First-principles data

[HISS] yavapaiite-type BaHfP2O8, arsenic on the phosphorus site, 1 in 6: theoretical width of the largest electronic gap close to EF = 7.751 eV, theoretical energy gap between occupied and unoccupied states = 7.751 eV
[DFT (r2SCAN)] (0 1 0) orthorhombic FrNa2Bi surface (space group #59), 7.6 Å film: surface energy = 0.25 J m⁻²
[DFT (r2SCAN)] (1 1 0) orthorhombic Sc3ZnN surface (space group #63), 9.4 Å film: ⟨dNN⟩ = 2.280 Å, film thickness measured between the outermost atomic centers = 8.305 Å, minimum distance between any two atoms = 2.052 Å
[DFT (r2SCAN)] tetragonal CaAu6Ge2 (space group #123), gallium on the gold site (12-fold site), 1 in 24: energy of substitution = -0.21 eV
[DD-r2SCANH] orthorhombic bismuth chromite (space group #62), silicon on the bismuth site, 1 in 8 (remark: not the ground state): theoretical width of the largest electronic gap close to EF = 1.310 eV, theoretical energy gap between occupied and unoccupied states = 1.310 eV, M_tot per cell = 23 μB, maximum site-projected spin moment = 2.550 μB; vs measured: undoped BiCrO3 (monoclinic distorted perovskite, C2/c): band gap 1.4 eV (powder, soft X-ray emission and absorption)
[hybrid DFT (HSE06)] (1 1 0) monoclinic K2SCl6 surface (space group #12), 11.1 Å film: theoretical band gap = 3.12 eV
[DFT (r2SCAN)] Ba3Ga2Ge2 (space group Immm): electronic density of states near the Fermi level (within about 0.2 eV) = 0.335 states/eV per atom
[hybrid DFT (HSE06)] monoclinic Sc2TlInSe4 (space group #10): volume = 25.9 A^3/atom
[DFT (LDA)] tetragonal La2AlGe2 (space group #127), neutral hydrogen interstitial, 30-atom cell: electronic density of states near the Fermi level (within about 0.4 eV) = 0.454 states/eV per atom
[hybrid DFT (HSE06)] D024 TiPt3 (space group #194), silver on the titanium site (site 1 of 2), 1 in 8: electronic density of states near the Fermi level (within about 0.4 eV) = 0.402 states/eV per atom
[DFT-PBEsol] tetragonal Ru2CoNi2Al5 (space group #99): lowest optical-branch frequency at the BZ center (negative for an imaginary mode) = 87.35 cm-1
[hybrid DFT (HSE06)] tetragonal Co5Se8 (space group #119), neutral native selenium interstitial, 26-atom cell, Co-rich (remark: doubtful: it includes the strain energy of another functional's geometry): formation energy = 1.83 eV
[DFT (r2SCAN)] (11-20) rhombohedral TiNb3CN3 surface (space group #160), 4.6 Å film: electronic density of states near the Fermi level (within about 0.2 eV) = 0.568 states/eV per atom
[HISS] BaMgAsF, (100) film, about 11 Å thick (on the ordered crystal's own axes), with Sb for the outermost As: theoretical band gap = 1.40 eV
[TM] (0 1 0) monoclinic SrAl2TiO6 surface (space group #15), 11.0 Å film: conduction band minimum below the vacuum level = 3.88 eV
[DFT (r2SCAN)] TaW6, slab model of the (10-10) surface, about 10 Å thick ({541} on the underlying cubic axes), with Re for the outermost W: electron work function = 4.64 eV
[hybrid DFT (HSE06)] (1 0 0) tetragonal SrTe2 surface (space group #140), 10.4 Å film: surface energy = 0.39 J m⁻²
[DFT (LDA)] tetragonal MgLa2Al (space group #123), neutral magnesium-on-aluminum antisite defect, 32-atom cell: electronic density of states near the Fermi level (within about 0.4 eV) = 0.851 states/eV per atom
[r2SCAN+D3(BJ)] hexagonal KScO2 (space group #194): ΔEf = -3.10 eV per atom
[rVV10] monoclinic VPtS2Se2 (space group #12), nanosheet, 1 layer: cleavage energy = 0.50 J m⁻²
[hybrid DFT (HSE06)] monoclinic Ca3Ga2Ge4 (space group #12), indium on the germanium site (next to 1 Ga and 2 Ge), 1 in 12: energy of substitution = 0.39 eV
[DFT (r2SCAN)] CoCu5Al (space group I4mm), (100) surface, 5.2 Å film (remark: doubtful: the cells may differ in a second way, such as a distortion that only some of them made, so their differences needn't come from the stated change): film thickness measured between the outermost atomic centers = 4.390 Å
[r2SCAN+SOC] cubic Nb6MnRh (space group #200): electronic density of states near the Fermi level (within about 0.4 eV) = 0.843 states/eV per atom
[PET-OMat-S (machine-learned potential)] cubic CrAsTe (space group #198): volume = 21.8 A^3/atom
[r2SCAN+SOC] tetragonal Pd3Au12In (space group #123), neutral palladium vacancy defect (site 2 of 2), 32-atom cell: electronic density of states near the Fermi level (within about 0.4 eV) = 0.304 states/eV per atom
[vdW-DF2] rhombohedral Cd7STe6 (space group #160): theoretical energy gap between occupied and unoccupied states = 0.144 eV
[DFT-PBEsol] tetragonal W2Ru5Ir (space group #139), neutral ruthenium-on-tungsten antisite defect, 32-atom cell, from the pure elements: formation energy = 1.11 eV
[BEEF-vdW] tetragonal Ru2Co2PtAl5 (space group #99), neutral aluminum vacancy defect (site 1 of 5), 40-atom cell (remark: doubtful): M_tot per cell = 0.001 μB
[DFT (r2SCAN)] tetragonal ThIr2Ge2 (space group #129), neutral iridium vacancy defect (5-fold site), 40-atom cell: electronic density of states near the Fermi level (within about 0.4 eV) = 0.467 states/eV per atom
[rev-vdW-DF2] Li2CdSiTe2Se2 (space group C2): theoretical band gap = 1.38 eV
[hybrid DFT (HSE06)] tetragonal ordered Cs0.5Rb0.5Br0.5I0.5 (space group #123), chlorine on the bromine site, 1 in 8: theoretical width of the largest electronic gap close to EF = 4.822 eV, theoretical energy gap between occupied and unoccupied states = 4.822 eV
[DFT (r2SCAN)] monoclinic ordered In0.8Ga0.2As0.6Sb0.4 (space group #8), neutral indium vacancy defect (site 4 of 4), 30-atom cell, from the pure elements (remark: doubtful): formation energy = 3.25 eV